Simulation summary

Compound	Symmetry	Case	Functional	Theoretical electronic band gap [eV]	measured
GaAl2N3	Imm2	+1.5% uniaxial strain along [001]	DD-r2SCANH	5.21	GaAl2N3 (alloy, P63mc): band gap 4.87 eV (film, optical transmittance and reflectance)
rhombohedral In₅N₃Sb₂	R3̄m	keeping the In₅N₃As₂ lattice	HISS	0.00	-
monoclinic ordered CaZnSe₀.₅Te₁.₅	Cm	-	GGA-PBEsol	0.96	-
trigonal HfTa₃Ga₂N₂	P3m1	-	HSE06 hybrid DFT	0.00	-
orthorhombic ordered ZnS₀.₂Se₀.₆Te₀.₂	Imm2	-	r2SCAN meta-GGA	1.60	-
rhombohedral MgCd₅Te₆	R3	-	r2SCAN0	2.77	-
Mg2CdZnTe4	P-4m2	at 1.5 GPa	PBE0	3.18	-
PbZn3Se2Te2	Cm	-	r2SCAN meta-GGA	1.25	-
orthorhombic Cs₂SiP₂	Ibam	-	HSE06 hybrid DFT	2.02	-
rhombohedral ordered PbGe₀.₅Si₃.₅	R3m	keeping the Sn₂GeSi₇ lattice	HSE12s+SOC	0.00	-
As2SSe2	R-3m	+3% biaxial strain in the (0001) plane, other dimensions held	B1WC	0.86	unstrained As2SSe2 (amorphous): optical gap 1.62 eV (298 K, photon energy where absorption coefficient is about 8 cm-1, optical transmission)
rhombohedral CsRbK₂ZnP₂	R3m	-	M05-2X	2.96	-